Computed values

According to LDA, ordered In0.5Al0.5P (P-4m2) (remark: without LO-TO splitting) has a highest-frequency Γ mode without LO–TO splitting of 431 cm⁻¹.

According to r²SCAN, ZnPb5Se6 (C2/m) (on the lattice of CdPb5Se6) (remark: without LO-TO splitting) has a highest-frequency Γ mode without LO–TO splitting of 156 cm⁻¹.

At the GGA-PBEsol level, Tl2ZnSiTe4 (I-42m) shows a mean atomic volume of 29 A^3/atom.

According to r²SCAN, Y2Ag2TeSe3 (Cm) has a mean atomic volume of 26 A^3/atom.

At the GGA-PBEsol level, Hf3ZrCN3 (P3m1) (remark: without LO-TO splitting) shows a highest-frequency Γ mode without LO–TO splitting of 701 cm⁻¹.

At the r²SCAN level, In2AlAsSb2 (I-4m2) (+1.5% biaxial strain in the (001) plane) shows an out-of-plane strain normal to (001) of -1.558 %.

When unstrained C (diamond, Fd-3m) is measured, a = 3.56 Å and the density is 3.51 g/cm³ (298 K, type I). According to r²SCAN, cubic diamond (C) (-1.2% uniaxial strain along [111]) has an a of 3.547 angstrom, a crystal density of 3.574 g/cc, a mean nearest-neighbor separation of 1.524 angstrom, a shortest C–neighbor distance in the first coordination shell of 1.524 angstrom, a longest C bond length in the first coordination shell of 1.540 angstrom and an average transverse strain of 0.058 %.

According to MACE-MPA-0 (machine-learned potential), Ba2OsBiO6 (R-3) (-1.5% uniaxial strain along [1-100]) (remark: not the ground state; doubtful: the cells may differ in a second way, such as a distortion that only some of them made, so their differences needn't come from the stated change; without LO-TO splitting) has a highest-frequency Γ mode without LO–TO splitting of 664 cm⁻¹.

According to TASK, Mg2Hg2TeSe3 (Cm) (remark: doubtful) has a harmonic average of the effective mass of holes over crystal directions of 0.417 m_0.

According to r²SCAN, YRu2GeSi (I4mm) has an a of 4.198 angstrom, a c lattice constant of 9.685 angstrom, a crystal density of 7.623 g/cc, a mean nearest-neighbor separation of 2.530 angstrom, a shortest Si–neighbor distance in the first coordination shell of 2.348 angstrom and a longest Si bond length in the first coordination shell of 2.556 angstrom.

According to HSE, Sn3HfO8 (P-4m2) (at 2.5 GPa) has a lowest zone-centre optic mode frequency (negative when imaginary) of 46.08 cm⁻¹.

When Mg2GeO4 (spinel, Fd-3m) is measured, the optical gap is 5.1 eV (film, spectroscopic ellipsometry). At the DD-r2SCANH level, Mg2GeO4 (Fd-3m) shows a calculated minimum direct energy gap of 6.833 eV.

In the lab, unstrained PbS (Fm-3m) shows a highest zone-centre phonon of 65.04 cm⁻¹ (300 K, zone-centre TO phonon). At the MACE-MPA-0 (machine-learned potential) level, B1 PbS (-0.5% uniaxial strain along [110]) (remark: without LO-TO splitting) shows a highest-frequency Γ mode without LO–TO splitting of 34 cm⁻¹.

At the r²SCAN level, ScVO4 (P2/c) shows a lowest zone-centre optic mode frequency (negative when imaginary) of 72.20 cm⁻¹.

According to GGA-PBEsol, Sc2S2Te (Immm) (+4.5% biaxial strain in the (100) plane, other dimensions held) (remark: doubtful) has a static dielectric constant of 25.

At the HSE level, CsCuSe (Cmcm) shows a transverse sound velocity vt of the polycrystalline aggregate of 1.216 km s⁻¹ and a θD from the mean sound velocity of 120.7 K.

At the HSE level, B3P2N (P3m1) shows a lowest zone-centre optic mode frequency (negative when imaginary) of 143.2 cm⁻¹.

At the HSE level, HfTi4Mn (C2/m) (-1.2% biaxial strain in the (001) plane) shows a calculated electronic band gap of 0.0 eV.

At the PBEsol+SOC level, TiCrRu2Ir4 (P4/mmm) (remark: doubtful: it includes the strain energy of another functional's geometry) shows a TiCrIr6–TiCrRu6 mixing energy (P4/mmm endmembers as reference) of -41.94 meV atom⁻¹.

At the r2SCAN+SOC level, LaHgS2 (Pmma) shows a ΔHf of -1.3 eV per atom.

At the SOGGA level, RuPd2NiGe2 (P-4m2) (+1.5% uniaxial strain along [001]) shows a density of states N(E) averaged over approximately EF ± 0.2 eV of 0.785 states/eV per atom, a strain energy per atom of 1.675 meV atom⁻¹ and an axial stress under uniaxial loading (tensile positive) of 2.586 GPa.

According to r²SCAN, Sr4CoAu (P4/mmm) has a density of states N(E) averaged over approximately EF ± 0.2 eV of 0.773 states/eV per atom, a spin polarization near EF of -20.82 % and a highest spin magnetic moment among all atomic sites of 1.826 Bohr magnetons.

According to GGA-PBEsol, La3AlO (Pm-3m) (+1.12% shear strain between [110] and [001]) (remark: without LO-TO splitting) has a highest-frequency Γ mode without LO–TO splitting of 372 cm⁻¹.

At the SevenNet-l3i5 (machine-learned potential) level, ordered Hf0.5Ti0.5NbN (Pm) shows a ΔHf of -1.1 eV per atom.